First-principles data

orthorhombic Li2Rb2TeSe (Imma, No. 74), -1% axial strain in the [001] direction | DFT (PBEsol) | volume per atom 28.5 Å³ per atom
monoclinic Mo2ReS3Se2Te (Cm, No. 8) | DFT-LDA (remark: doubtful: the cell and its end members may not have kept one structure) | alloy formation enthalpy from the Cm parent compounds Mo3S3Se2Te and Re3S3Se2Te 21.69 meV atom⁻¹
monoclinic TaLi2NaSSe3 (Cm, No. 8) | sX-LDA | theoretical band gap 3.12 eV
cubic SnTi3 (Pm-3n, No. 223) | PET-OMAD-S (machine-learned potential) (remark: without LO-TO splitting) | highest optical phonon frequency at Γ 272 cm⁻¹
orthorhombic RhTa (Pmma, No. 51), in the unit cell of MoRh | r2SCAN meta-GGA (remark: doubtful: differences from other cells or methods may come from unequal k-meshes, smearings or other settings) | lowest zone-center optical phonon frequency (negative if imaginary) 29.51 cm⁻¹
hexagonal ZnHgSSe (P63mc, No. 186) | DFT-LDA | bulk elastic modulus 70 GPa
rhombohedral Al4CoAs4Se (R3m, No. 160) | r2SCAN meta-GGA | net spin moment 0.30 μB/atom
tetragonal ZnCdMg2S4 (P-4m2, No. 115) | PET-OMat-S+D3(BJ) (machine-learned potential) | lowest zone-center optical phonon frequency (negative if imaginary) 50.68 cm⁻¹ | Tr(κL)/3 at 300 K 8.358 W/m·K | phonon thermal conductivity κph in the plane normal to c at 300 K 9.627 W/m·K | lattice thermal conductivity parallel to c (300 K) 5.821 W/m·K | orientation-averaged phonon thermal conductivity at 300 K for isotopically pure material 8.646 W/m·K
tetragonal AlZr2Mg (P4/mmm, No. 123) | r2SCAN meta-GGA | elastic-constant Debye temperature TD 360.9 K
triclinic AuCaF5 (P-1, No. 2) | DFT (PBEsol) | lowest zone-center optical phonon frequency (negative if imaginary) 65.95 cm⁻¹ | average ε∞ 2.320 | directionally averaged long-wavelength refractive index 1.523
orthorhombic V3C2N (Immm, No. 71), (001) plane strained biaxially by +0.5% | DFT (PBEsol) (remark: without LO-TO splitting) | highest optical phonon frequency at Γ 695 cm⁻¹
WRuCo2 (P4/mmm) | DFT (PBEsol) | elastic-constant Debye temperature TD 515.2 K
orthorhombic LuO2 (Immm, No. 71) | SOGGA11-X | theoretical minimum direct band gap 7.409 eV
orthorhombic Mn3ScHf2Ge3 (Amm2, No. 38) | PBEsol+DMFT | maximum PM-phase persistent d-shell moment 2.653 μ_B | maximum short-time (τ = 0) d-shell moment 3.077 μ_B
Pd4GeSi (P4/mmm) | HSE06 hybrid DFT | bulk elastic modulus 161 GPa
Ag2Te (P212121) | SOGGA | volume per atom 21.6 Å³ per atom [observed: Ag2Te (P21/c): volume = 22.58 Å³/atom (295 K, diffraction)]